DFT results

cubic BeO [F-43m], +2% biaxial strain in the (110) plane | HSE06 | calculated lowest direct band-gap energy E_dir: 9.000 eV; vs expt.: unstrained BeO (wurtzite, P63mc): band gap 10.5 eV (approximate value)
hexagonal Xe [P6₃/mmc], at 3 GPa | r2SCAN+SOC | calculated lowest direct band-gap energy E_dir: 6.721 eV; vs expt.: Xe (solid, Fm-3m) at ambient pressure: band gap 9.32 eV (4.2 K, exciton absorption series limit)
triclinic AlCu₂GaOSe₃ [P1], on the lattice of Cu2InAlOSe3 | evGW0@r2SCAN | calculated lowest direct band-gap energy E_dir: 1.308 eV
BaSrPb4Te6 [C2/m] | rev-vdW-DF2 | calculated lowest direct band-gap energy E_dir: 1.154 eV
BaSnSSe [Pmm2] | r2SCAN | calculated lowest direct band-gap energy E_dir: 0.540 eV
Sc4YAl3N8 [R3m] | HSE06 | calculated lowest direct band-gap energy E_dir: 2.399 eV | hole effective mass (harmonic mean over directions): 0.431 m_e
cubic HgRb₂Se [Fm-3m] | M06-SX | calculated lowest direct band-gap energy E_dir: 2.728 eV
anatase O₂Ti [I4₁/amd], +4.5% shear strain between [100] and [001] | LDA (VWN) | calculated lowest direct band-gap energy E_dir: 2.375 eV; vs expt.: unstrained O2Ti (anatase, I41/amd): smallest direct gap 3.5 eV
tetragonal O₄SSr [I4₁/amd], on the lattice of CaSO4 | HSEsol | calculated lowest direct band-gap energy E_dir: 8.438 eV
NaLiSrBr4 [Cm], at 3 GPa | HSE06 | calculated lowest direct band-gap energy E_dir: 5.721 eV
scheelite LuO₄V, +3% shear strain between [100] and [001] | HSE06 | calculated lowest direct band-gap energy E_dir: 4.173 eV; vs expt.: unstrained LuO4V (I41/amd): band gap 3.8 eV (single crystal)
Cd3Hg2Zn3S8 [P3m1], -3% biaxial strain in the (0001) plane | r2SCAN0 | calculated lowest direct band-gap energy E_dir: 2.416 eV
orthorhombic AgS₄ScTi [Imma] | HSE06 | calculated lowest direct band-gap energy E_dir: 0.642 eV
NaMgBN2 [I-4m2] | GW (G0W0@r2SCAN) | calculated lowest direct band-gap energy E_dir: 4.974 eV
Ga2TeSe [P-6m2] | GW (G0W0@r2SCAN) | calculated lowest direct band-gap energy E_dir: 1.330 eV; vs expt.: GaTe0.5Se0.5 (alloy, monoclinic, C2/m): band gap 1.8 eV (nanostructure, photoluminescence)
rhombohedral ordered CdSnS₁.₅Se₀.₅ [R3m], on the lattice of Pb2Sn2S3Se | PBEsol | calculated lowest direct band-gap energy E_dir: 0.533 eV